orthorhombic BaBi2O4 [No. 63]
functional: DFT-PBEsol
remark: without LO-TO splitting
top optical phonon: 500 cm-1

Ba2SrCaTa2O9 [P-3m1]
functional: MACE-MPA-0+D3(BJ) (machine-learned potential)
elastic constant C44: 78.19 GPa
highest zone-centre vibration of the computed cell: 826.4 cm⁻¹
Poisson's ratio (Hill average): 0.267
longitudinal speed of sound in a polycrystal: 5.684 km/s
transverse speed of sound in a polycrystal: 3.206 km/s
elastic Debye temperature: 434.3 K

Sn2In2STe4 [P-3m1]
functional: SCAN+rVV10
density of states within about 0.2 eV of the Fermi level: 0.110 states/eV per atom

Sr4Ga2Al [R-3m]
functional: DFT (r2SCAN)
density of states within about 0.2 eV of the Fermi level: 0.744 states/eV per atom

monoclinic Ca2Mn2Ge2C [No. 12]
functional: PET-OMat-S (machine-learned potential)
remark: without LO-TO splitting
top optical phonon: 623 cm-1

Li4CuNBrCl [Imm2]
functional: MACE-MPA-0+D3(BJ) (machine-learned potential)
bulk modulus: 36 GPa

Ge5SSe3Te [R3m]
functional: vdW-DF-C09
remark: doubtful: it includes the strain energy of another functional's geometry
energy of formation: -0.3 eV/atom

tetragonal BeGaAlSe4 [No. 82]
functional: B3LYP+SOC
volume: 24 Å³/atom

tetragonal Ga4GeSb2Se [No. 121]
functional: hybrid DFT (HSE06)
mean electron mass: 0.04 m_e

tetragonal lithium aluminum disulfide [No. 115]
functional: PBEsol+D3(BJ)
mean electron mass: 0.47 m_e

Ag2SiS3 [Cc]
functional: DFT (r2SCAN)
lattice constant a: 6.604 Å
lattice constant b: 12.34 Å
lattice constant c: 6.427 Å
density: 4.442 g/cm³
mean distance to the nearest neighbour: 2.245 Å
β of the conventional cell: 104.0 °
measured: Ag2SiS3 (monoclinic, P21/c): density = 4.3988 g/cm³ (calculated from X-ray cell)

orthorhombic CN [No. 58], +0.5% (010) biaxial strain
functional: HSE06+BSE
refractive index at 589 nm with excitons: 2.298
measured: CN (Pbca): refractive index = 1.462 (film, at 670 nm, 100 K, two-laser interferometry)

rhombohedral Ti2GaN [No. 160]
functional: TM
energy of formation: -1.3 eV/atom

orthorhombic ordered InAs0.25Sb0.75 [No. 25], +1% (001) biaxial strain
functional: DFT (r2SCAN)
remark: without LO-TO splitting
top optical phonon: 200 cm-1

trigonal Mg2ZrN2 [No. 164], -2% strain applied along the [0001] axis
functional: DFT (r2SCAN)
remark: without LO-TO splitting
top optical phonon: 495 cm-1

hexagonal Nb4AlSnC2 [No. 187]
functional: SCAN+rVV10
density of states within about 0.2 eV of the Fermi level: 0.433 states/eV per atom